Simulation summary

cadmium germanium phosphide chalcopyrite, (110) facet, thickness t = 8.1 Å
functional: SevenNet-l3i5 (machine-learned potential)
γ$_{surf}$: 0.54 J m-2

AlCu [R$\bar{3}$m]
functional: DFT-PBEsol
a-axis length: 2.749 Å
c-axis lattice parameter: 12.21 Å

CoCuAl2 [P4/mmm], (110) surface, 10.2 Å film
functional: vdW-DF-cx
remark: doubtful
spin polarization P close to the Fermi level: -18.26 %

Zr$_3$CN [R$\bar{3}$], neutral O in an interstitial position, 30-atom supercell
functional: DFT-PBEsol
maximum host-atom displacement Δr$_{max}$: 0.078 Å

elpasolite cesium silver antimony chloride
functional: DFT-PBE
mean high-frequency relative permittivity: 4.315
zero-frequency electronic refractive index (directional average): 2.077
optical anisotropy Δn (n$_e$ − n$_o$): 0.000

Cu$_5$Zn [P$\bar{3}$m1]
functional: DFT-PBEsol
formation energy from the elements: -0.02 eV/atom

half-Heusler yttrium platinum antimonide, (110) facet, thickness t = 9.2 Å
functional: DFT-PBEsol
γ$_{surf}$: 1.30 J m-2

ordered MoSe$_{0.5}$Te$_{1.5}$ [Pm], nanosheet, 2 layers thick
functional: PBE+D3(BJ)
energy of cleavage: 0.58 J m-2

Ba$_2$PtAuAs$_2$ [P$\bar{6}$m2], neutral Au-on-Pt antisite defect, 24-atom cell, μ$_i$ = μ$_i$(pure element)
functional: BLYP
remark: doubtful: it includes the strain energy of another functional's geometry
E$_{form}$: 0.50 eV

Ba2TaSnO6 [P4/mmm], neutral Ta-on-Sn antisite, 40-atom cell, from the pure elements
functional: DFT-PBEsol
E$_{form}$: -3.02 eV

GeBiSb3Se7 [P3m1], Sn substituting for Sb (site 2 of 3), 1 in 12
functional: r2SCAN+rVV10
ΔE$_{sub}$: -0.15 eV

wurtzite CuI [P63mc]
functional: DFT-PBEsol
cell volume per atom: 26.6 Å^3/atom
experiment: volume = 28.51 Å³/atom (diffraction)